DFT results

With DFT-PBEsol, we obtain for cubic Na4Br3Cl (Pm-3m) an electron effective mass m* of 0.33 m₀.
With DFT-HSE06, we obtain for orthorhombic Li8SiGeO8 (Amm2) (+1% uniaxial strain along [010]) a theoretical direct band gap of 6.256 eV.
Calculations on monoclinic Pt3PdSi4 (Pm) with DFT-PBE yield a volume per atom of 15.4 Å³ per atom.
Calculations on tetragonal NaMnAs (P4/nmm) (+1.2% biaxial strain in the (110) plane) with DFT-PBE yield a largest atomic spin magnetic moment of 3.312 Bohr magnetons. As measured, unstrained NaMnAs (P4/nmm) has an ordered moment of 4.01 μB (powder, for Mn, 14 K, neutron diffraction).
With DFT-r2SCAN, we obtain for trigonal Ti2W2AlC3 (P3m1) (+2% uniaxial strain along [0001]) a lattice constant a of 3.035 Å, a cell length c of 24.19 Å, a density of 9.058 g cm⁻³, a mean nearest-neighbour distance of 2.219 Å, a shortest center-to-vertex distance in the C coordination polyhedron of 2.073 Å and a longest C–X distance (X = first-shell neighbor) of 2.227 Å.
With r²SCAN+D3(BJ), we obtain for trigonal Hf3Zr2S5Te5 (P3m1) (+1.5% biaxial strain in the (0001) plane, other dimensions held) an energy relative to the unstrained structure of 3.753 meV/atom and a ⟨σ∥⟩ (tension positive) of 1.627 GPa.
With MACE-MPA-0+D3(BJ) (machine-learned potential), we obtain for trigonal Mg2STe (P3m1) (+2% biaxial strain in the (11-20) plane, other dimensions held) (remark: without LO-TO splitting) a highest-frequency Γ mode without LO–TO splitting of 319 cm⁻¹.
Calculations on monoclinic SnSiO4 (P2) (-3% uniaxial strain along [010]) with rigid-ion Morse (force field) yield an energy relative to the unstrained structure of 1.128 meV/atom and a stress along the uniaxial loading direction (positive for tension) of -0.712 GPa.
Calculations on tetragonal AgCuAl2S4 (I-4) with MACE-MPA-0 (machine-learned potential) (remark: without LO-TO splitting) yield a highest-frequency Γ mode without LO–TO splitting of 416 cm⁻¹.
With PET-OMat-S (machine-learned potential), we obtain for rhombohedral TiMo2Ni9 (R3m) (remark: without LO-TO splitting) a highest-frequency Γ mode without LO–TO splitting of 267 cm⁻¹.
Calculations on monoclinic Ta3NbSe10 (Pm) with DFT-PBEsol yield a d_avg (Se site to first-shell neighbours) of 2.648 Å.
With DFT-PBE, we obtain for monoclinic In2AlAs3 (Cc) an E_form of -0.32 eV per atom.
Calculations on rhombohedral In4P2AsN (R3m) with SevenNet-l3i5 (machine-learned potential) yield an E_form of -0.03 eV per atom.
Calculations on LiFeS2O8 (C2/m) (-1.5% biaxial strain in the (100) plane) with SevenNet-l3i5 (machine-learned potential) yield a volume per atom of 11.9 Å³ per atom.
Calculations on berndtite (tin(IV) sulfide) (P-3m1) with PBE+D3(BJ) yield a volume per atom of 22.5 Å³ per atom.
Calculations on Sr2HfSnO6 (Fm-3m) with PBE0@PBE yield a theoretical band gap Eg of 6.20 eV.
Calculations on monoclinic CaMgH4 (P2_1/m) with DFT-PBE yield a lattice constant a of 5.863 Å, a unit-cell parameter b of 3.652 Å, a cell length c of 6.110 Å, a density of 1.765 g cm⁻³, a mean nearest-neighbour distance of 2.016 Å and a conventional unit cell angle β of 100.3 deg.
Calculations on SnGeSi6 (P-42m) (+2.25% uniaxial strain along [110], other dimensions held) with rSCAN yield a theoretical band gap Eg of 0.31 eV.
Calculations on orthorhombic TaNb3P4 (Cmmm) with RPBE yield a D(E) averaged from about 0.2 eV below to about 0.2 eV above EF of 0.733 states/eV per atom.
Calculations on cubic Mg2TlZn (F-43m) with DFT-PBE (remark: without LO-TO splitting) yield a highest-frequency Γ mode without LO–TO splitting of 194 cm⁻¹.
Calculations on tetragonal Li4AsI (I4/mmm) with PET-OMAD-S (machine-learned potential) yield an E_form of -0.58 eV per atom.
Calculations on CoGe (Pnma) with DFT-r2SCAN yield a volume per atom of 12.8 Å³ per atom.
Calculations on cubic SrZrO3 (Pm-3m) with DFT-r2SCAN yield a theoretical band gap Eg of 3.98 eV.
Calculations on epsilon-elemental iron (+1.5% biaxial strain in the (10-10) plane) with SevenNet-0 (machine-learned potential) yield an energy relative to the unstrained structure of 2.283 meV/atom and a ⟨σ∥⟩ (tension positive) of 1.901 GPa.